DFT results

| Crystal | Symmetry | Case | Method | Remark | Result | experimental value |
|---|---|---|---|---|---|---|
| Ni8LaSrB2 | P6/mmm, no. 191 | Ga_i defect | DFT (r2SCAN) | - | change of the cell's net moment with one Ga atom added 0.00 μB | - |
| brannerite-type MgV2O6 | C2/m | (11-2) surface | DFT (r2SCAN) | - | surface energy 0.94 J/m2 | - |
| Sr9Sn3O2 | P-3m1 | - | r2SCAN, harmonic | - | lowest optical phonon at Γ (negative if imaginary) by r2SCAN 33 cm⁻¹; highest phonon at Γ without the LO shift by r2SCAN 304 cm⁻¹; lowest phonon among the waves that double the cell (negative if imaginary) by r2SCAN -21 cm⁻¹; most imaginary phonon (negative, or 0 if there is none) by r2SCAN -21 cm⁻¹; top of the phonon spectrum by r2SCAN 315 cm⁻¹ | - |
| In2AgSbTe2 | I-4m2, no. 119 | - | the study of doping limits (r2SCAN+rVV10, against HSE06's band edges) | - | n-type doping limit below the conduction-band bottom -0.19 eV; p-type doping limit above the valence-band top 0.16 eV; higher doping limit 0.16 eV | - |
| CoNdSrO4 | I4mm, no. 107 | - | hybrid DFT (HSE06) | 4f levels left out | theoretical band gap 2.91 eV | - |
| Co2AlB2 | Cmmm | - | DFT (r2SCAN) | - | volume 8.8 Å³/atom | - |
| Fe5Mn2 | P-1, no. 2 | - | DFT (r2SCAN) | - | energy of the cheapest swap of two unlike atoms -0.21 eV | - |
| Ni4Co3Hf2 | C2/m, no. 12 | - | a learned potential, on slabs that it relaxed and DFT didn't | - | mean surface energy of the equilibrium shape, from slabs that a learned potential relaxed and DFT didn't 2.69 J/m²; share of the equilibrium shape on its main form of face, from slabs that a learned potential relaxed and DFT didn't 11 %; flatness of the equilibrium shape, from slabs that a learned potential relaxed and DFT didn't 1.006; elongation of the equilibrium shape, from slabs that a learned potential relaxed and DFT didn't 1.01; sphericity of the equilibrium shape, from slabs that a learned potential relaxed and DFT didn't 0.98 | - |
| LaNi2Si2 | I4/mmm | (103) surface, no spin | DFT (r2SCAN) | - | work function 3.61 eV | - |
| indium vanadate (InVO4) | P-1, no. 2 | - | G0W0 with spin-orbit coupling | - | theoretical band gap 3.63 eV | - |
| ZrB12 | Fm-3m | (311) surface | DFT (r2SCAN) | perhaps lowered by a distortion | surface energy 2.82 J/m2 | - |
| GaGeO3 | P21/c | - | hybrid DFT (HSE06) | - | volume 11.9 Å³/atom | - |
| MnCd4Ag7Si4S16 | P1, no. 1 | - | r2SCANh | - | theoretical band gap 0.00 eV | - |
| ordered Ga0.75Al0.25N | Pm, no. 6 | - | hybrid DFT (HSE06) | - | theoretical least direct gap 3.73 eV; density 5.45 g/cm³; energy above competing phases 4 meV/atom | Ga0.75Al0.25N (alloy, P63mc): band gap = 3.95 eV (film, 106 nm, 300 K, spectroscopic ellipsometry) |
| (110)-oriented AlLa3O6 surface | Cmc2_1, no. 36 | - | the study of adsorption in HSE06 (starting from r2SCAN's structures) | - | adsorption energy of OH by HSE06 1.25 eV | - |
| holmium tantalate (HoTaO4) | P2/c, no. 13 | - | G0W0@r2SCAN | 4f levels left out | theoretical band gap by G0W0 6.30 eV | - |
| Ti2MoIn | Fm-3m | (210) surface | DFT (r2SCAN) | - | work function 3.99 eV | - |
| CuCa | P2_1/m, no. 11 | - | DFT (r2SCAN) | - | shear modulus 21 GPa; Young's modulus 53 GPa | - |
| TlNaS3 | Cm, no. 8 | - | r2SCAN+rVV10 | - | shear modulus 11 GPa; Young's modulus 29 GPa | - |
| Bi2Ge2S5 | P-3m1, no. 164 | - | hybrid DFT (HSE06) | - | theoretical least direct gap 0.93 eV | - |
| behierite (tantalum borate) | - | (101) facet | r2SCAN+rVV10 | - | semilocal electron affinity 3.30 eV; semilocal ionisation energy 7.38 eV | - |
| (010)-oriented PtNi4Y surface | Cmmm, no. 65 | - | DFT (r2SCAN) | - | surface energy 1.94 J/m2 | - |
| (110)-oriented ordered In0.875Al0.125Sb surface | F-43m, no. 216 | - | RPBE | on the In3AlSb4 side of (110), nearest to Al | barrier to splitting gaseous CO2 in RPBE 1.98 eV | - |
| Ta2MgN3 | P6_3/mcm, no. 193 | P in dilute solid solution | DFT (r2SCAN) | - | heat of solution of P on N's site 1.82 eV; heat of solution of P on N's site at saturation 3.56 eV; change of volume by one atom of P on N's site 11.7 Å³ | - |
| (11-20)-oriented V5Ge3B surface | P6_3/mcm, no. 193 | - | DFT (r2SCAN) | - | work function 4.68 eV | - |
| wurtsalt ZnZrN2 | P3m1 | - | r2SCAN+rVV10 | - | volume 12.2 Å³/atom | - |
| BiNiO5As | P2_1/c, no. 14 | - | r2SCAN+U | - | shear modulus 45 GPa; Young's modulus 115 GPa | - |
| sodium octahydrotriborate (NaB3H8) | Pmmn, no. 59 | - | the RPA on parting layers (on PBEsol's orbitals, with r2SCAN+rVV10's spacing and relaxation) | - | exfoliation energy by the RPA 11.0 meV/Å² | - |
| CdHgCa14O16 | P4/mmm, no. 123 | - | an optimally tuned hybrid with spin-orbit coupling | - | theoretical band gap 3.64 eV | - |
| Na3GeTaSi3O12 | Cc, no. 9 | - | hybrid DFT (HSE06) | - | theoretical band gap 5.72 eV | - |
| Ag8LaTe6 | R-3, no. 148 | - | r2SCAN+rVV10 | - | volume 26.2 Å³/atom | - |
| AgZnGaS3 | C2221 | (310) surface | DFT (r2SCAN) | - | surface energy 0.46 J/m2 | - |